First-principles data

Calculations on Sr2AlNbO6 [Fm-3m] with DFT-HSE06 yield a smallest vertical energy difference, up to 5 eV, between the electron band and the next band near the conduction band edge in HSE06 of 0.00 eV.

With r2SCAN+rVV10, we obtain for C in an interstitial position (C_i) in ordered Cd0.25Zn0.75Te [P-43m] (remark: with the framework broken) a binding energy E_b of one inserted C atom of -4.91 eV.

Calculations on YIn [P4/mmm] (no spin) with DFT-r2SCAN yield an average volume per atom of 26 Å3/atom. When YIn (Pm-3m) is measured, the volume is 27.65 Å³/atom (diffraction).

With the study of a defect (r2SCAN, against HSE06's band edges), we obtain for Al in an interstitial position (Al_i) in CuGaOS [P21/c] a defect formation energy at mid-gap under the most favorable growth conditions of 6.16 eV and a formation energy of the interstitial with the Fermi level at midgap, referenced to the pure element of 1.59 eV.

Calculations on CsCl-type MnNi with DFT-r2SCAN yield an average volume per atom of 12 Å3/atom. In the lab, it shows a volume of 13.23 Å³/atom (diffraction).

Calculations on AlZr4Se8 [F-43m] with DFT-r2SCAN yield a magnetic moment per atom of 0.0 μ_B/atom.

Calculations on Ni7O8 [Fm-3m] with DFT-r2SCAN yield an average volume per atom of 9 Å3/atom.

With DFT-r2SCAN, we obtain for the (20-1) surface of Ti2MoC2 [C2/m] a ΔE_O* (r2SCAN) of -1.986 eV.

With DFT-r2SCAN, we obtain for the (010) surface of Hf2TiN2 [C2/m] (remark: on (010), O next to Hf and Ti, H to Hf) an adsorption energy ΔE_ads of H2O dissociated into neighboring fragments, calculated with r2SCAN of -3.00 eV.

With derived from a search for surface states (r2SCAN), we obtain for SrTiN2 [P4/nmm] a fraction of the bulk semilocal band gap retained at the surface of 95 %.

Calculations on Mo2AlGe3 [P3212] with DFT-r2SCAN yield a calculated bandgap energy of 0.0 eV.

With DFT-HSE06, we obtain for NaBa5Ir4O18 [P1] a calculated bandgap energy of 1.0 eV.

With DFT-r2SCAN, we obtain for RbFe2As2 [I4/mmm] a bulk elastic modulus of 36 GPa.

Calculations on alpha-BiB3O6 [C2] with r2SCANh yield a calculated lowest direct bandgap of 5.80 eV, a D_calc of 4.95 g/cm3 and an E_compound − E_competing phases of 13 meV atom⁻¹. Measurements on it find a density of 5.01 g/cm³.

With DFT-r2SCAN, we obtain for the (210) surface of WMo3 [Fm-3m] a WF of 4.2 eV.

Calculations on Zr2PdAl2 [Pbam] (no spin) with DFT-r2SCAN yield a D_calc of 6.17 g/cm3, a crystal binding energy relative to isolated atoms of 5.20 eV per atom and a density of states at the Fermi energy of 0.335 per eV per atom.

With DFT-r2SCAN, we obtain for the (131) surface of Mg2Rh3Al [Cmmm] a WF of 4.4 eV.

With DFT-r2SCAN, we obtain for the (132) surface of Y6RhAg5 [Cmmm] a WF of 3.3 eV.

With r2SCAN+D4, we obtain for CuNb4Te2Se6 [C2/m] a bulk elastic modulus of 43 GPa.

With r2SCAN0, we obtain for Hf12Sn3TaO32 [P1] (remark: the magnetic order is undecided) a magnetic moment per atom of 0.0 μ_B/atom.

Calculations on the (114) surface of Ni4SiB [Pnma] with PET-MAD yield a machine learning force field (MLFF) energy of nondissociative N2 adsorption at MLFF-relaxed geometries of -0.71 eV.

Calculations on KLiSe2O7 [P-1] with DFT-r2SCAN yield an average volume per atom of 14 Å3/atom.

With r2SCAN+rVV10, we obtain for CsY3O5 [Pnma] a formation energy per atom of -3.5 eV per atom.

Calculations on the (21-30) surface of wurtzite ZnO [P63mc] with r2SCAN+U yield a surface energy γ of 1.2 J/m².